DFT results

Within r2SCAN, orthorhombic Ba2O5W (Pnma, No. 62) (uniaxial [001] strain of +2%) (remark: without LO-TO splitting) is found to have a highest zone-center phonon frequency of 841 cm⁻¹. hexagonal AsClTe (P63mc, No. 186) (+2.4% [1-100] uniaxial strain, lateral dimensions fixed) was studied in rVV10 (remark: without LO-TO splitting), where its highest zone-center phonon frequency equals 238 cm⁻¹. Within PET-OMAD-S (machine-learned potential), monoclinic As2BiGaIn2 (Cm, No. 8) (remark: without LO-TO splitting) is found to have a highest zone-center phonon frequency of 238 cm⁻¹. Within r2SCAN, orthorhombic Al2As3Ga2Sb (Cmm2, No. 35) (uniaxial [010] strain of +3%) (remark: without LO-TO splitting) is found to have a highest zone-center phonon frequency of 355 cm⁻¹. Within PBEsol, orthorhombic Ag2BaS4Sn (I222, No. 23) (-3.6% [010] uniaxial strain, lateral dimensions fixed) (remark: without LO-TO splitting) is found to have a highest zone-center phonon frequency of 352 cm⁻¹. monoclinic ordered Ga0.4Al0.6As (Cm, No. 8) was studied in SevenNet-0 (machine-learned potential) (remark: without LO-TO splitting), where its highest zone-center phonon frequency equals 320 cm⁻¹. Within PBEsol, tetragonal CaNaP (P4/nmm, No. 129) (remark: without LO-TO splitting) is found to have a highest zone-center phonon frequency of 249 cm⁻¹. Within PBEsol, ScTaIr2 (Pm) (remark: without LO-TO splitting) is found to have a highest zone-center phonon frequency of 253 cm⁻¹. hexagonal BIr3Na (P6/mmm, No. 191) was studied in PET-OMAD-S (machine-learned potential) (remark: without LO-TO splitting), where its highest zone-center phonon frequency equals 674 cm⁻¹. CsCl-type MnZn (in the unit cell of MnAl) was studied in r2SCAN (remark: without LO-TO splitting), where its highest zone-center phonon frequency equals 229 cm⁻¹. rhombohedral CaCoHP (R-3m, No. 166) was studied in SevenNet-l3i5 (machine-learned potential) (remark: without LO-TO splitting), where its highest zone-center phonon frequency equals 1761 cm⁻¹. Within rVV10, monoclinic S5SeW2Zr (Cm, No. 8) (4.5 GPa) (remark: without LO-TO splitting) is found to have a highest zone-center phonon frequency of 417 cm⁻¹. Within SevenNet-l3i5 (machine-learned potential), trigonal O6Ru2Sr (P-31m, No. 162) (remark: without LO-TO splitting) is found to have a highest zone-center phonon frequency of 579 cm⁻¹. Experiment gives O6Ru2Sr (P-31m) a highest zone-centre phonon of 632.5 cm⁻¹ (layered hexagonal, Ru honeycomb, powder, 300 K, polarized Raman). Within HISS, BaSrCa2P2O (I4mm) (+1% uniaxial strain along [001]) (remark: without LO-TO splitting) is found to have a highest zone-center phonon frequency of 401 cm⁻¹. Within r2SCAN, Sc2SnSe4 (C2/m) (remark: without LO-TO splitting) is found to have a highest zone-center phonon frequency of 273 cm⁻¹. KDyTe2 (R-3m) was studied in SevenNet-l3i5 (machine-learned potential) (remark: without LO-TO splitting), where its highest zone-center phonon frequency equals 131 cm⁻¹.